r²SCAN+rVV10 run on gadolinium bismuth iodide Gd2BiI2 (space group P-3m1) finished: bulk modulus B0 = 25 GPa
r2SCAN meta-GGA run on uranium cobalt germanide UCo6Ge6 (space group P6/mmm) finished: bulk modulus B0 = 179 GPa
r2SCAN meta-GGA run on calcio-olivine (Ca2SiO4) finished: bulk modulus B0 = 99 GPa; vs measured: Ca2SiO4 (P21/c): bulk modulus = 103 GPa (powder)
r2SCAN meta-GGA run on ZrFeGe2 (space group Cmce) finished: bulk modulus B0 = 130 GPa
r²SCAN+rVV10 run on Nd2(C4H4O4)2(C2O4)·2H2O (space group P-1) finished: bulk modulus B0 = 33 GPa
r2SCAN meta-GGA run on potassium samarium oxide KSmO2 (space group R-3m) finished: bulk modulus B0 = 83 GPa
r2SCAN meta-GGA run on intermetallic TaBe (space group Cmcm) finished: bulk modulus B0 = 194 GPa
r2SCAN meta-GGA run on lanthanum palladium gallium germanide La2Pd4GaGe3 (space group P-4m2) finished: bulk modulus B0 = 116 GPa